* tetragonal Co3CuAl4 (space group P4/mmm): r²SCAN average volume per atom 11.8 A^3/atom
* orthorhombic HfVMo (space group Imma): r²SCAN average volume per atom 17.0 A^3/atom
* monoclinic Ca3In2Cl8 (space group C2/m): r2SCAN+rVV10 average volume per atom 31.4 A^3/atom
* KClO3 phase II: r²SCAN average volume per atom 16.2 A^3/atom [experiment: KClO3 (P21/m): volume 17.05 Å³/atom (diffraction)]